- RbAuO2 (space group Pmn21): r2SCANh theoretical bandgap 2.41 eV
- FeCl3 (space group P63/mcm): r2SCAN+rVV10 theoretical bandgap 1.32 eV
- Ag2 As1 Cs1 (space group I41/amd, no. 141): HSE06 hybrid DFT theoretical bandgap 1.27 eV
- thiogallate-type cadmium thioaluminate: r2SCAN meta-GGA theoretical bandgap 3.33 eV; vs experimental value: band gap = 3.94 eV (single crystal, 85 K, transmittance and reflectance)
- spinel Co2MnS4: DFT (PBE) theoretical bandgap 0.47 eV
- As2 Nb1 Ni1 (space group Pnma, no. 62): HSE06 hybrid DFT theoretical bandgap 0.00 eV
- Be1 Mo2 O16 P4 (space group P-421c, no. 114): r2SCAN+U theoretical bandgap 2.91 eV
- Ba1 Cu7 K3 S6 (space group C2/m, no. 12): HSE06 hybrid DFT theoretical bandgap 1.15 eV
- FeOCl (iron oxychloride) (space group Pmmn, no. 59): HSE06 hybrid DFT theoretical bandgap 3.18 eV; vs experimental value: band gap = 1.9 eV
- cubic spinel AgIn5S8 (space group F-43m, no. 216): HSE06 hybrid DFT theoretical bandgap 0.95 eV; vs experimental value: AgIn5S8 (alloy, Fd-3m): band gap = 1.8 eV (optical absorption)
- Br3 Cr1 Na1 (space group C2/c, no. 15): r2SCAN+rVV10 theoretical bandgap 0.38 eV
- Mg1 Mn1 S2 (space group Pnnm, no. 58): HSE06 hybrid DFT theoretical bandgap 2.91 eV
- Cl1 Ni1 O6 Se1 (space group P-1, no. 2): r2SCAN+U theoretical bandgap 0.87 eV
- Eu2 Hf1 O5 (space group Imm2, no. 44): r2SCAN meta-GGA theoretical bandgap 0.33 eV
- F6 Pd1 Tc1 (space group P42nm, no. 102): HSE06 hybrid DFT theoretical bandgap 3.01 eV
- Cu2GaSe2Br (space group I-4m2): HSE06 hybrid DFT theoretical bandgap 1.21 eV
- B1 Se3 Tl1 (space group Cc, no. 9): HSE06 hybrid DFT theoretical bandgap 1.56 eV
- Na2HfF6 (sodium hexafluorohafnate) (space group R3, no. 146): an optimally tuned hybrid with spin-orbit coupling theoretical bandgap 13.02 eV
- Cd1 N3 O6 Rb1 (space group R3, no. 146): DFT (PBE) theoretical bandgap 2.38 eV
- Ca2Fe2O5 (space group P4mm): r2SCAN+U theoretical bandgap 1.81 eV
- Ba2 Cl1 P1 (space group R-3m, no. 166): DD-RSH-CAM with spin-orbit coupling theoretical bandgap 2.33 eV
- Bi1 F4 K1 (space group P21, no. 4): HSE06 hybrid DFT theoretical bandgap 6.32 eV
- Ba3P2 (barium phosphide) (space group Immm, no. 71): DFT (PBE) theoretical bandgap 0.00 eV
- Na3NiO3 (space group P-1): r2SCAN meta-GGA theoretical bandgap 1.22 eV